DFT results

Compound & Space group & Case & Theory & Remark & Result & experiment \\
\hline
HfZrTiSnS8 & #10 & - & SCAN & - & theoretical bandgap energy 0.27 eV & - \\
In2Si7 & #162 & - & HSE06 hybrid DFT & - & theoretical bandgap energy 0.00 eV & - \\
Ba2Pb4HfO8 & #139 & under an applied pressure of 6 GPa & N12-SX & - & theoretical bandgap energy 1.83 eV & - \\
B19 WIr & #51 & under +3.38% shear between [001] and [100] & HSE06 hybrid DFT & - & N(E) within ~0.2 eV of EF 0.482 states/eV per atom; ⟨vF⟩ 6.459 10⁵ m/s & - \\
PdAu5Zn4 & #65 & - & r2SCAN+rVV10 & - & N(E) within ~0.2 eV of EF 0.267 states/eV per atom & - \\
VMoN2 & #187 & - & r2SCAN meta-GGA & - & volume per atom 9.3 Å3/atom & - \\
Au3PO4 & #215 & - & r2SCAN meta-GGA & - & N(E) within ~0.2 eV of EF 0.245 states/eV per atom & - \\
Mo3Ir2Cu3 & #155 & - & r2SCAN+rVV10 & - & volume per atom 13.9 Å3/atom & - \\
Co2Pd2Ni3 & Imm2 & - & EAM (force field) & - & bulk modulus 159 GPa & - \\
ZrTiS4 & P2/m & -3% biaxial strain in the (100) plane & rev-vdW-DF2 & - & theoretical bandgap energy 0.00 eV & - \\
Sc3C2 & #166 & under an applied pressure of 10 GPa & revTPSS & - & theoretical bandgap energy 0.00 eV & - \\
La3Ga5SnO14 & P321 & -1% biaxial strain in the (0001) plane & r2SCAN meta-GGA & - & conduction-band effective mass 0.41 m0 & - \\
Mn4CuC2As & P-6m2 & - & PET-OMat-S (machine-learned potential) & - & bulk modulus 160 GPa & - \\
CsRb2Au3Sb2 & #166 & cell parameters taken from CsK2Au3Sb2 & DFT (PBEsol) & - & median optical transition energy 2.587 eV & - \\
LaPd2Sb & #225 & - & DFT (PBEsol) & - & N(E) within ~0.2 eV of EF 0.368 states/eV per atom; ⟨vF⟩ 5.318 10⁵ m/s & - \\
MnAl2PbO6 & #146 & - & MACE-MPA-0 (machine-learned potential) & not the ground state; without LO-TO splitting & highest-frequency Γ mode without LO–TO splitting 636 cm^-1 & - \\
BiS2 & C2/m & - & B3PW91 & - & theoretical bandgap energy 2.27 eV & BiS2 (monoclinic high-pressure phase, C2/m): band gap = 1.1 eV (powder, UV-Vis-NIR spectroscopy) \\
Sc3InGaN5 & #44 & ε_biax = -4.5% in the (001) plane, all other strains zero & HSE06 hybrid DFT & - & theoretical minimum vertical band gap 1.931 eV; strain-induced change in total energy 84.77 meV per atom; average in-plane stress (tensile positive) -29.30 GPa & - \\
BaSr2RuSb2O6 & #156 & biaxially strained by +2% in the (0001) plane & OFR2 & - & N(E) within ~0.4 eV of EF 0.350 states/eV per atom & - \\
Ti2Ir2Co2ZnAl & #115 & - & r2SCAN+rVV10 & - & theoretical bandgap energy 0.00 eV & - \\
Sb2GaP2As & I4mm & - & MACE-MPA-0 (machine-learned potential) & - & volume per atom 22.4 Å3/atom & - \\
Ni6PtGe4 & P3m1 & +3% shear strain between [11-20] and [0001] & PET-OMat-S (machine-learned potential) & - & strain-induced change in total energy 0.949 meV per atom; stress in shear 0.786 GPa & - \\
AgInSn & C2/m & -2% uniaxial strain along [001] & r2SCAN meta-GGA & - & a-axis length 7.937 Å; b-axis lattice constant 4.570 Å; c-axis lattice parameter 8.531 Å; D_calc 7.640 g/cm^3; average distance from each atom to its closest neighbor 2.833 Å; shortest Ag–neighbor distance in the first coordination shell 2.804 Å & - \\
Li2InGaS4 & #121 & - & r2SCAN meta-GGA & - & D_calc 3.213 g/cm^3; average distance from each atom to its closest neighbor 2.343 Å; a-axis length 5.431 Å; c-axis lattice parameter 11.45 Å; average distance from the Li site to its 4 nearest neighbors 2.409 Å & - \\
Mg2AuCu3 & #166 & - & EAM (force field) & doubtful: it relaxed to a cell whose proportions differ from the given one's by over 8% & Hill-averaged shear modulus GH 32.48 GPa; polycrystalline Young's modulus (Hill) 88.08 GPa; c11 135.8 GPa; c12 74.95 GPa; c13 83.11 GPa; c33 172.0 GPa & - \\
Nb6Pt7 & #166 & - & r2SCAN meta-GGA & - & N(E) within ~0.4 eV of EF 0.829 states/eV per atom & - \\
sodium manganese(III) oxide & #13 & +1.5% [001] uniaxial strain & HLE17 & - & largest on-site spin moment 3.804 μ_B & unstrained NaMnO2 (C2/m): ordered moment = 2.92 μB (for Mn, neutron powder diffraction) \\
In2BiSe & #74 & - & r2SCAN meta-GGA & - & N(E) within ~0.4 eV of EF 0.401 states/eV per atom; Hill-averaged shear modulus GH 19.10 GPa; polycrystalline Young's modulus (Hill) 51.00 GPa; highest phonon frequency at q = 0 for the cell used in the calculation 135.9 cm^-1; Poisson's ratio (Voigt–Reuss–Hill average) 0.335; polycrystalline longitudinal sound velocity 3.164 km s⁻¹ & - \\
YAgSSe & P21 & at 8 GPa & mTASK & - & hole effective mass (harmonic mean over directions) 0.494 m0 & - \\
GaAlBi2 & #25 & cell parameters taken from GaAlSb2 & DFT (PBEsol) & - & theoretical bandgap energy 0.00 eV & - \\
MoCrGaC & #164 & - & DFT (PBEsol) & - & lowest q = 0 optical phonon frequency ν_opt (minus sign if imaginary) 87.55 cm^-1 & - \\
CaMgMnGa2 & #123 & - & PBEsol+SOC & - & N(E) within ~0.2 eV of EF 0.469 states/eV per atom; largest on-site spin moment 0.773 μ_B; highest atom-resolved orbital moment mL in absolute value 0.006 μ_B & - \\